formula & symmetry & system & theory & average volume per atom [Å^3/atom] & expt. \\
\hline
CaCo2P2 & I4/mmm & - & PBEsol & 13.6 & - \\
BaSrIrMg & R3m & +2.4% biaxial strain in the (0001) plane & MACE-MPA-0 (machine-learned potential) & 37.9 & - \\
Y2Co5P2 & P4/mmm & +3% biaxial strain in the (001) plane & PBEsol & 14.0 & - \\
magnesium telluride & P-3m1 & - & r2SCAN+D3(BJ) & 32.8 & MgTe (P63mc): volume 33.00 Å³/atom (diffraction) \\
SnSeO & P31 & +0.5% biaxial strain in the (0001) plane & MACE-MPA-0+D3(BJ) (machine-learned potential) & 24.7 & - \\
SrMgSn2Se4 & Cmmm & - & PET-OMAD-S (machine-learned potential) & 25.6 & - \\
CoNi2Pd3 & R32 & - & SevenNet-0 (machine-learned potential) & 13.4 & - \\
HfSn2 & Cmcm & - & MS2 & 21.8 & - \\
In2Al3As4P & I-4m2 & - & r²SCAN & 24.4 & - \\
strontium hafnate & P63mc & at 15 GPa & r²SCAN & 13.6 & - \\
B2 NiTi & - & - & TPSS & 13.2 & NiTi (P21/m): volume 13.73 Å³/atom (diffraction) \\
Ti3SiC & Cmcm & - & PBEsol & 13.2 & - \\
Fe5CoNi & Cm & -1.5% biaxial strain in the (100) plane & PBEsol & 10.9 & - \\
Hf2ZrW3N6 & P-62m & - & LDA & 10.7 & - \\
C6H10F6N2Si & P2/c & - & HSE06+D3 & 9.4 & volume 9.40 Å³/atom (100 K, diffraction) \\
carbon tetraiodide & I-42m & +1.6% uniaxial strain along [110] & r2SCAN+D3(BJ) & 37.8 & - \\